Computed values

[DFT-PBE] cupric oxide [P4_2/mmc, #131], ε_biax = +1.5% in the (001) plane (remark: without LO-TO splitting): ω_max(Γ) = 525 cm^-1; vs experiment: unstrained CuO (monoclinic tenorite, C2/c): highest zone-centre phonon 633.5 cm⁻¹ (powder, in situ Raman)
[PET-MAD-S 1.6 (machine-learned potential)] PtPdSi [F-43m, #216], uniaxially strained by -3% along [001] (remark: without LO-TO splitting): ω_max(Γ) = 320 cm^-1